Simulation summary

Within DFT-PBEsol, Zr₆VCrMn₈ (I4/mmm) (remark: doubtful) is found to have a lowest optical phonon at the zone centre (negative if imaginary) of 51.21 cm⁻¹. Within hybrid DFT (HSE06), CaTl₂Bi₂ (P6₃/mmc) is found to have a lowest optical phonon at the zone centre (negative if imaginary) of 14.17 cm⁻¹. Within PET-MAD-S 1.6 (machine-learned potential), Cu₂Au₃Sb (Cmmm) is found to have a lowest optical phonon at the zone centre (negative if imaginary) of -29.73 cm⁻¹. Mg₂TaN₃ (C2/m) was studied in SevenNet-0 (machine-learned potential), where its lowest optical phonon at the zone centre (negative if imaginary) equals 42.66 cm⁻¹. Co₃Ru₇ (C2/m) was studied in PET-OMat-S (machine-learned potential), where its lowest optical phonon at the zone centre (negative if imaginary) equals 119.7 cm⁻¹. Within DFT-PBEsol, Ru₅Co₃ (Im3̄m) (remark: doubtful) is found to have a lowest optical phonon at the zone centre (negative if imaginary) of -226.1 cm⁻¹. Within SevenNet-l3i5 (machine-learned potential), Zr₃CrSi₄C₈ (P1) is found to have a lowest optical phonon at the zone centre (negative if imaginary) of 114.6 cm⁻¹. Co₄NiVS₈ (R3m) was studied in DFT-PBEsol, where its lowest optical phonon at the zone centre (negative if imaginary) equals 154.4 cm⁻¹. Within MACE-MPA-0 (machine-learned potential), BaCaPd₂Si₂ (P4mm) is found to have a lowest optical phonon at the zone centre (negative if imaginary) of 19.54 cm⁻¹. KNaCu₂C₄ (P4/mmm) was studied in SevenNet-0 (machine-learned potential), where its lowest optical phonon at the zone centre (negative if imaginary) equals 21.47 cm⁻¹. CdNiC2O6 (R-3) was studied in SevenNet-0 (machine-learned potential), where its lowest optical phonon at the zone centre (negative if imaginary) equals 119.6 cm⁻¹. BaLa₂Cu (R3̄m) was studied in PET-OMat-S (machine-learned potential) (remark: doubtful: it relaxed to a cell whose proportions differ from the given one's by over 8%), where its lowest optical phonon at the zone centre (negative if imaginary) equals 28.11 cm⁻¹. CaCo₃SiGe₃O₁₂ (R3̄) was studied in DFT-PBEsol, where its lowest optical phonon at the zone centre (negative if imaginary) equals 121.7 cm⁻¹. IrCo₂AgAl₄ (R3̄m) was studied in MACE-MPA-0 (machine-learned potential), where its lowest optical phonon at the zone centre (negative if imaginary) equals 78.67 cm⁻¹. Pd₉Ni₂Au (P4/mmm) was studied in PET-OMat-S (machine-learned potential), where its lowest optical phonon at the zone centre (negative if imaginary) equals 62.25 cm⁻¹. K₂PdCu₂Cl₈ (C2/m) was studied in DFT-PBEsol, where its lowest optical phonon at the zone centre (negative if imaginary) equals -84.60 cm⁻¹. Within HSE06+D3(BJ), C₅H₄N₂O₂ (P2₁/m) is found to have a lowest optical phonon at the zone centre (negative if imaginary) of 35.14 cm⁻¹. Within PET-OMat-S (machine-learned potential), TlIrS₂ (P6₃/mmc) is found to have a lowest optical phonon at the zone centre (negative if imaginary) of 20.05 cm⁻¹. Experimentally, In0.5Al0.5P (alloy, F-43m) has a refractive index of 2.9251 (film, at 1735.21 nm, spectroscopic ellipsometry at 1.735 µm). Within DFT-PBEsol, ordered In₀.₅Al₀.₅P (P4̄m2) (uniaxially strained by +1% along [001]) is found to have a lowest optical phonon at the zone centre (negative if imaginary) of 97.04 cm⁻¹, a mean electronic relative permittivity of 9.563 and a long-wavelength refractive index (mean over directions) of 3.092. Within DFT-PBEsol, Au₅PbGe (P4/mmm) is found to have a lowest optical phonon at the zone centre (negative if imaginary) of 26.08 cm⁻¹. TiZr₂Ru₄Ge₂Si₂ (Immm) was studied in PET-OMAD-S (machine-learned potential), where its lowest optical phonon at the zone centre (negative if imaginary) equals 108.2 cm⁻¹. CsSrBi (P4/nmm) was studied in PET-OMat-S (machine-learned potential), where its lowest optical phonon at the zone centre (negative if imaginary) equals 30.13 cm⁻¹. Al₂GaTe₃ (C2/m) was studied in PET-OMAD-S+D3(BJ) (machine-learned potential), where its lowest optical phonon at the zone centre (negative if imaginary) equals 39.87 cm⁻¹. Within HSE06+D3(BJ), C₈H₁₈N₂O₄ (C2/m) (under an applied pressure of 6 GPa) is found to have a lowest optical phonon at the zone centre (negative if imaginary) of -103.2 cm⁻¹. Mg₅RhAg (P4/mmm) was studied in HSE12s, where its lowest optical phonon at the zone centre (negative if imaginary) equals 74.72 cm⁻¹. Within MACE-MPA-0 (machine-learned potential), ScInN2 (Cm) is found to have a lowest optical phonon at the zone centre (negative if imaginary) of 99.05 cm⁻¹. In₄Ga₃P₅Bi₂ (R3m) was studied in PET-OMat-S (machine-learned potential), where its lowest optical phonon at the zone centre (negative if imaginary) equals -34.81 cm⁻¹. MnB₂ (manganese diboride) (P6/mmm) was studied in MACE-MPA-0 (machine-learned potential) (remark: not the ground state), where its lowest optical phonon at the zone centre (negative if imaginary) equals 384.0 cm⁻¹. Ti2CoPtSi2 (R3m) was studied in PET-OMat-S (machine-learned potential), where its lowest optical phonon at the zone centre (negative if imaginary) equals 79.66 cm⁻¹. CaCoNi2Ga4 (R-3m) was studied in MACE-MPA-0 (machine-learned potential), where its lowest optical phonon at the zone centre (negative if imaginary) equals 81.38 cm⁻¹. Within DFT (LDA), ZrFe₂Ge (Fm3̄m) is found to have a lowest optical phonon at the zone centre (negative if imaginary) of 213.6 cm⁻¹. Within DFT (r2SCAN), Mg2SnSiN4 (I-4) (-1.5% biaxial strain in the (001) plane) is found to have a lowest optical phonon at the zone centre (negative if imaginary) of 230.7 cm⁻¹, a mean electronic relative permittivity of 4.791, a long-wavelength refractive index (mean over directions) of 2.189 and a birefringence (extraordinary less ordinary index) of 0.085.